{"formula": "Cu2HfSi2", "sg": "I4/mmm", "xc": "PBEsol", "phonon-limited resistivity along the most conductive direction at 300 K [μΩ cm]": 22.17, "ρ_max/ρ_min over crystal directions": 1.41, "ρ(300 K) for 8 nm × 8 nm wire [μΩ cm]": 50.6}
{"formula": "double perovskite CdBa2TeO6", "xc": "DD-r²SCANH with spin-orbit coupling", "theoretical band gap [eV]": 4.0, "experiment": "CdBa2TeO6 (I4/m): band gap = 3.3 eV (powder, diffuse reflectance)"}
{"formula": "ReBa3N4F", "sg": "I4/mcm", "xc": "r2SCAN", "ΔH_f [eV per atom]": -1.6}
{"formula": "CsPb2ClF4", "sg": "R-3m", "xc": "r²SCAN+rVV10", "volumetric mass density [g cm⁻³]": 6.02, "decomposition energy ΔE_d (compound minus competing phases) [meV atom⁻¹]": 85, "crystal binding energy relative to isolated atoms [eV per atom]": 3.92}
{"formula": "TaSnSeS", "sg": "P3m1", "xc": "r2SCAN", "atomic volume [Å3/atom]": 22}
{"formula": "NbPO5", "sg": "P1", "case": "no spin", "xc": "r2SCAN", "atomic volume [Å3/atom]": 14, "experiment": "NbPO5 (P4/n): volume = 11.97 Å³/atom (diffraction)"}
{"formula": "Pd2LuSi2", "sg": "I4/mmm", "xc": "r2SCAN", "atomic volume [Å3/atom]": 17}
{"formula": "GaPtGe", "sg": "P4/nmm", "xc": "r2SCAN", "atomic volume [Å3/atom]": 18}
{"formula": "Ca2NaN", "sg": "P6_3/mmc", "xc": "r2SCAN", "remark": "relaxed again to a volume 9% larger than its try's", "electrical resistivity at 300 K [μΩ cm]": 8}
{"formula": "Sn2P2Se6", "sg": "P21/c", "xc": "r²SCAN+rVV10", "theoretical Kane energy at the minimum direct band gap [eV]": 0.27}
{"formula": "CdAu2La2", "sg": "P4/mbm", "xc": "r2SCAN", "volumetric mass density [g cm⁻³]": 9.77, "decomposition energy ΔE_d (compound minus competing phases) [meV atom⁻¹]": -5, "crystal binding energy relative to isolated atoms [eV per atom]": 3.96, "DOS at the Fermi level [per eV per atom]": 0.81}
{"formula": "Pd5Ca", "sg": "P6/mmm", "xc": "r²SCAN+rVV10", "total magnetic moment per atom [μB/atom]": 0.0}
{"formula": "CaC2-type YC2", "xc": "isotropic Eliashberg theory in r²SCAN", "superconducting T_c within the isotropic approximation to Eliashberg theory [K]": 3.1, "experiment": "superconducting temperature = 4.02 K (CaC2 type, onset, heat-treated stoichiometric sample)"}
{"formula": "Pb2InRh3", "sg": "P-6m2", "case": "compare: mixture", "xc": "BEEF-vdW against the same mixture", "reaction energy for formation from competing phases with the BEEF-vdW functional [meV atom⁻¹]": 23}
{"formula": "Yb2Bi", "sg": "I4/mmm", "xc": "a learned potential, at 300 K with vibrations, on a structure that the potential relaxed and DFT didn't", "V(300 K) from an ML potential including phonons [Å3/atom]": 32.12}
{"formula": "Os4NdB4", "sg": "P4_2/n", "xc": "r²SCAN+rVV10", "atomic volume [Å3/atom]": 13, "experiment": "volume = 12.71 Å³/atom (diffraction)"}